Formula	Space group	Case	Theory	Remark	Result	experiment
ordered Ga₀.₅Al₀.₅N	Cm, No. 8	-	r2SCAN meta-GGA	without LO-TO splitting	top optical phonon 725 cm-1	-
B4P3Sb	P3m1	+1% uniaxial strain along [1-100]	PBEsol+D3(BJ)	-	energy relative to the unstrained cell 1.056 meV/atom; uniaxial stress, positive in tension 2.685 GPa	-
aluminium nitride	R3m, No. 160	-0.8% uniaxial strain along [0001]	DFT (PBEsol)	without LO-TO splitting	top optical phonon 851 cm-1	AlN (F-43m): highest zone-centre phonon 646 cm⁻¹ (film, infrared spectroscopic ellipsometry)
YNbSe₄	C2/c, No. 15	-	MACE-MPA-0 (machine-learned potential)	-	volume 25 Å³/atom	-